{"formula": "GaSbSe₂Te", "case": "2D form, under an in-plane biaxial strain of +3%", "xc": "LDA", "energy relative to the unstrained structure [meV/atom]": 14.04, "average in-plane stress (tensile positive) [N/m]": 2.655}
{"formula": "PbSb2O6", "sg": "P-31m", "case": "at 6 GPa", "xc": "PBE", "relative volume change [%]": -6.089}
{"formula": "trigonal InGa₂As₂Bi", "sg": "P3m1, no. 156", "xc": "SCAN", "density of states N(E) averaged over approximately EF ± 0.2 eV [states/eV per atom]": 0.179}
{"formula": "ZrSn₂S₆", "case": "2D form, under an in-plane biaxial strain of +0.5%", "xc": "HSE06@PBE", "electron affinity [eV]": 5.42}
{"formula": "rhombohedral Hf₂Zr₂C₃P", "sg": "R3̄m, no. 166", "xc": "PBEsol", "ΔHf [eV atom⁻¹]": -1.07}
{"formula": "tetragonal ordered KInI₀.₅Cl₀.₅Br", "sg": "P4mm, no. 99", "xc": "PBE", "remark": "doubtful", "hole effective mass mh* harmonically averaged over directions [m0]": 1.531}
{"formula": "tetragonal Zr₂CN", "sg": "P4/mmm, no. 123", "case": "ε_[100] = +1.5%, uniaxial", "xc": "vdW-DF-cx", "lowest zone-centre optic mode frequency (negative when imaginary) [cm^-1]": 211.1}
{"formula": "Mg₂SnBr₆", "case": "2D form, under an in-plane biaxial strain of -1.6%", "xc": "PBE", "energy relative to the unstrained structure [meV/atom]": 2.687, "average in-plane stress (tensile positive) [N/m]": -0.594}
{"formula": "orthorhombic RbCoNiF₆", "sg": "Imma, no. 74", "xc": "PBE+U", "largest atomic spin magnetic moment [μ_B]": 3.260}
{"formula": "hexagonal Mn₃Ni₃AsP₂", "sg": "P6̄, no. 174", "xc": "rev-vdW-DF2", "density of states N(E) averaged over approximately EF ± 0.2 eV [states/eV per atom]": 0.626, "degree of spin polarisation around EF [%]": -62.88, "largest atomic spin magnetic moment [μ_B]": 2.286}
{"formula": "HfPbSi4N8", "sg": "Pm", "xc": "HSE06", "calculated min. direct gap [eV]": 2.256}
{"formula": "cristobalite-type BAsO₄", "case": "under biaxial strain of +3% in the (110) plane", "xc": "PBEsol", "total (electronic + ionic) dielectric constant": 5.8}
{"formula": "Sn2GeSi", "sg": "P3m1", "xc": "PBE", "density of states N(E) averaged over approximately EF ± 0.2 eV [states/eV per atom]": 0.252}
{"formula": "trigonal ordered Hf₀.₂₅Zr₀.₂₅Ti₀.₅W₂", "sg": "P3m1, no. 156", "case": "under biaxial strain of -1.2% in the (0001) plane", "xc": "PET-MAD-S 1.6 (machine-learned potential)", "average volume per atom [Å³/atom]": 17.5}
{"formula": "hexagonal SiO₂", "sg": "P6₂22, no. 180", "case": "under biaxial strain of +1.5% in the (101̄0) plane", "experimental value": "SiO2 (amorphous): electron mass = 0.5 m_e (film, tunnelling effective mass, thermally grown thin oxide, Fowler-Nordheim tunnelling)", "xc": "PBEsol", "me* [m0]": 0.52}
{"formula": "tetragonal ordered AlP₀.₅As₀.₅", "sg": "P4̄m2, no. 115", "case": "strained +4.5% in shear between [100] and [001]", "xc": "PBE0", "calculated min. direct gap [eV]": 2.761}
{"formula": "tetragonal Mg₂SiO₄", "sg": "I4/mmm, no. 139", "experimental value": "Mg2SiO4 (Pnma): volume = 10.36 Å³/atom (295 K, diffraction)", "xc": "rigid-ion Morse (force field)", "average volume per atom [Å³/atom]": 9.6}
{"formula": "monoclinic Mn₃Ni₃Sn₂", "sg": "Pm, no. 6", "case": "ε_[100] = +2.4%, uniaxial", "xc": "MACE-MPA-0 (machine-learned potential)", "average volume per atom [Å³/atom]": 14.4}
{"formula": "orthorhombic PbZrO₃", "sg": "Amm2, no. 38", "xc": "MACE-MPA-0 (machine-learned potential)", "lowest zone-centre optic mode frequency (negative when imaginary) [cm^-1]": -70.30}
{"formula": "monoclinic ordered PbSe₀.₅Te₀.₅", "sg": "Pm, no. 6", "case": "under biaxial strain of -1.5% in the (010) plane", "xc": "PBE", "hole effective mass mh* harmonically averaged over directions [m0]": 0.123, "average of the two in-plane principal stresses (tension taken as positive) [GPa]": -1.140}
{"formula": "ordered Sn₀.₇₅Ge₀.₂₅S₂", "case": "2D form, uniaxial strain of +2% parallel to the shortest primitive vector", "xc": "r²SCAN", "remark": "doubtful", "hole effective mass mh* harmonically averaged over directions [m0]": 0.598}
{"formula": "trigonal CrNbMo₂C₂", "sg": "P3m1, no. 156", "xc": "PBEsol", "out-of-plane (c-axis) ρλ product [10⁻¹⁶ Ω m²]": 12.67}
{"formula": "tetragonal ordered Hf₀.₂₅Zr₀.₅Ti₀.₂₅O₂", "sg": "I4̄2m, no. 121", "case": "under biaxial strain of -1% in the (110) plane", "xc": "MACE-MPA-0 (machine-learned potential)", "remark": "without LO-TO splitting", "maximum zone-center phonon frequency (no LO-TO splitting) [cm^-1]": 720}
{"formula": "MnFeSb", "sg": "P-62m", "xc": "r²SCAN", "ΔHf [eV atom⁻¹]": 0.14}